First-principles data

Crystal & Space group & System & Method & Remark & Result & expt. \\
\hline
RhAl & Pm-3m & same cell size and shape as RhIn & DFT-PBEsol & - & elastic stiffness coefficient c$_{44}$ 46.95 GPa; ν (Hill average) 0.246; isotropic aggregate V$_P$ 4.267 km s⁻¹; transverse sound velocity v$_t$ of the polycrystalline aggregate 2.477 km s⁻¹; Debye temperature from elastic constants 323.2 K & - \\
NaMgAs & P4/nmm & under an applied pressure of 0.5 GPa & DFT-PBEsol & doubtful & total (electronic + ionic) dielectric constant 17 & - \\
Ti$_3$Ta$_5$C$_4$ & P3m1 & -3% (0001) biaxial strain & DFT-PBE & - & atomic volume 13 Å^3/atom & - \\
nevskite (BiSe) & P-3m1 & -1.5% biaxial strain in the (0001) plane & GFN1-xTB (tight binding) & - & atomic volume 26 Å^3/atom & unstrained BiSe (Fm-3m): volume = 26.87 Å³/atom (diffraction) \\
SnGe & P3m1 & +2% biaxial strain in the (0001) plane & PET-OMAD-S (machine-learned potential) & - & atomic volume 29 Å^3/atom & - \\
La$_2$SSe$_2$ & P-6m2 & +1.2% (10-10) biaxial strain & DFT-PBE & - & E$_{strained}$ − E$_{unstrained}$ 1.908 meV/atom; mean in-plane normal stress in the tension-positive convention 0.734 GPa & - \\
SnSiO$_4$ & Cmmm & +1.6% (100) biaxial strain, out-of-plane dimension fixed & DFT (LDA) & - & E$_{strained}$ − E$_{unstrained}$ 9.261 meV/atom; mean in-plane normal stress in the tension-positive convention 9.228 GPa & - \\
Sn$_2$ZnSe$_3$ & P-3m1 & - & DFT-PBE & - & atomic volume 25 Å^3/atom & - \\